DFT results

At the DFT-PBE level, CuSO4 (F-43m) shows a volume of 20.5 Å³ per atom. When CuSO4 (Pnma) is measured, the volume is 11.36 Å³/atom (diffraction).

According to DFT-PBE, Li18Si3Ge5 (P3m1) has a volume of 15.5 Å³ per atom.